DFT results

## Zr<sub>2</sub>SnSe<sub>6</sub> (space group P-3m1, #164)
HSE06+D3(BJ) results
theoretical minimum direct band gap: 1.573 eV

## alpha-Ti (space group P6<sub>3</sub>/mmc, #194)
HISS results
atomic volume: 17.1 Å^3/atom
measured: volume = 17.66 Å³/atom (diffraction)

## SnSi4C (space group Imm2), at 4 GPa
HSE results
atomic volume: 17.8 Å^3/atom

## ordered In<sub>0.5</sub>Ga<sub>0.5</sub>As<sub>0.5</sub>Sb<sub>0.5</sub> (space group Pmm2, #25)
LDA results
lowest zone-center optical phonon frequency (negative if imaginary): 33.43 cm^-1

## ordered ZnAl<sub>0.75</sub>Ga<sub>0.25</sub>AsO (space group P1, #1)
HSE results
electron band mass: 0.16 m0

## Hf2PbN (space group #194)
HSE results
ΔE<sub>f</sub>: -0.90 eV atom⁻¹

## rutile SnO<sub>2</sub> (space group P4<sub>2</sub>/mnm, #136), -3% uniaxial deformation along [110]
r²SCAN results
atomic volume: 11.9 Å^3/atom
measured: unstrained SnO2 (P42/mnm): volume = 11.92 Å³/atom (diffraction)

## Nb<sub>2</sub>IrPt<sub>5</sub> (space group I4/mmm, #139)
MACE-MPA-0 (machine-learned potential) results
bulk modulus B<sub>0</sub>: 266 GPa

## ordered Mg<sub>0.5</sub>Cd<sub>0.25</sub>Zn<sub>0.25</sub>S (space group P-42m, #111)
HSE results
theoretical minimum direct band gap: 3.450 eV

## Pd<sub>7</sub>In (space group I4/mmm, #139)
AM05 results
ΔE<sub>f</sub>: -0.23 eV atom⁻¹

## Fe3Al2Pb (space group P-6m2)
GGA-PBEsol results
C<sub>13</sub>: 52.81 GPa
C<sub>33</sub>: 256.5 GPa
C<sub>44</sub>: 57.89 GPa
maximum spin magnetic moment on a single atom: 1.879 Bohr magnetons
Poisson's ratio from the Hill-averaged bulk and shear moduli: 0.273
longitudinal wave speed c<sub>L</sub> in a polycrystal: 5.396 km s⁻¹

## Ba3SrHf2S8 (space group C2)
GGA-PBEsol results
atomic volume: 29.0 Å^3/atom

## ordered Cd<sub>0.25</sub>Hg<sub>0.25</sub>Zn<sub>0.5</sub>Se (space group P-42m, #111)
vdW-DF-cx results
atomic volume: 26.1 Å^3/atom

## ZnGa2SeSTe2 (space group P1)
HSE results
remark: doubtful: it includes the strain energy of another functional's geometry
mixing energy relative to ZnGa<sub>2</sub>S<sub>2</sub>Te<sub>2</sub> and ZnGa<sub>2</sub>Se<sub>2</sub>Te<sub>2</sub> in the P1 structure: 0.953 meV per atom

## Mn<sub>2</sub>CoZn (space group P4mm, #99), at 2.5 gigapascals
HSE results
density of electronic states g(E) within roughly 0.2 eV on either side of the Fermi level: 0.364 states/eV per atom
spin polarization around the Fermi energy: -27.67 %
maximum spin magnetic moment on a single atom: 4.380 Bohr magnetons

## NaAgCdSnO<sub>4</sub> (space group I-4, #82)
r²SCAN results
atomic volume: 16.1 Å^3/atom

## RbNa<sub>2</sub>CuS<sub>2</sub> (space group I4/mmm, #139)
r²SCAN results
lattice parameter along the a axis: 4.842 Å
unit-cell edge length c: 13.81 Å
crystallographic density D<sub>x</sub>: 2.659 g/cm^3
average distance from each atom to its closest neighbor: 2.545 Å
mean interatomic distance between rubidium and its 4 nearest neighbouring atoms: 3.424 Å

## Ta2AlW6Ti3 (space group Imm2)
SOGGA results
theoretical band gap E<sub>g</sub>: 0.00 eV

## ordered Ta<sub>1.5</sub>Nb<sub>0.5</sub>VC<sub>3</sub> (space group P3m1, #156)
TPSS results
ΔE<sub>f</sub>: -0.61 eV atom⁻¹

## ScPO<sub>4</sub> (space group P2<sub>1</sub>/c, #14), using the ScSbO<sub>4</sub> cell parameters
evGW0@r2SCAN results
theoretical band gap E<sub>g</sub>: 4.26 eV
measured: unstrained ScPO4 (I41/amd): optical gap = 7.5 eV (powder, exciton peak in VUV luminescence excitation spectrum)

## AlNbO<sub>4</sub> (space group I4<sub>1</sub>md, #109), [001]–[100] shear strain: +0.75%
GGA-PBEsol results
theoretical minimum direct band gap: 2.104 eV

## NbW<sub>2</sub>C<sub>2</sub> (space group R-3m, #166)
r²SCAN results
crystallographic density D<sub>x</sub>: 13.45 g/cm^3
average distance from each atom to its closest neighbor: 2.138 Å
lattice parameter along the a axis: 3.059 Å
unit-cell edge length c: 22.15 Å
mean distance d<sub>avg</sub> of the 3 nearest atoms from the W site: 2.115 Å

## Cu<sub>2</sub>CdCl<sub>4</sub> (space group P-42m, #111)
r²SCAN results
remark: doubtful
average electronic part of the relative permittivity: 3.824
directionally averaged long-wavelength refractive index: 1.956

## C3IN (space group P21/m), on the lattice of C3BrN
DD-r2SCANH results
theoretical band gap E<sub>g</sub>: 4.97 eV

## MoB<sub>3</sub> (space group R-3m, #166), under biaxial strain of +2.4% in the (0001) plane, other dimensions fixed
r²SCAN results
lowest zone-center optical phonon frequency (negative if imaginary): 232.8 cm^-1

## Mg5CdTe2SSe3 (space group Pmm2)
HSE results
mean interatomic distance between tellurium and its 6 nearest neighbouring atoms: 2.907 Å

## fluorite-type SrCl2 (space group Fm-3m)
HSE06+D3 results
lowest zone-center optical phonon frequency (negative if imaginary): 138.3 cm^-1

## Ca<sub>2</sub>La<sub>4</sub>Ge<sub>2</sub>ON (space group I4/mmm, #139)
GGA-PBEsol results
theoretical band gap E<sub>g</sub>: 0.00 eV

## Sc<sub>6</sub>AgAuIn<sub>4</sub> (space group I4/mmm, #139)
GGA-PBEsol results
bulk modulus B<sub>0</sub>: 82 GPa

## Ti<sub>2</sub>HfC (space group P6<sub>3</sub>/mmc, #194)
r²SCAN results
density of electronic states g(E) within roughly 0.2 eV on either side of the Fermi level: 0.600 states/eV per atom

## MnIr<sub>3</sub> (space group Pm-3m, #221)
r²SCAN results
atomic volume: 13.9 Å^3/atom

## BaSrPdGa (space group R3m), at 4 GPa
PET-OMAD-S (machine-learned potential) results
remark: without LO-TO splitting
highest optical phonon frequency at Γ: 207 cm^-1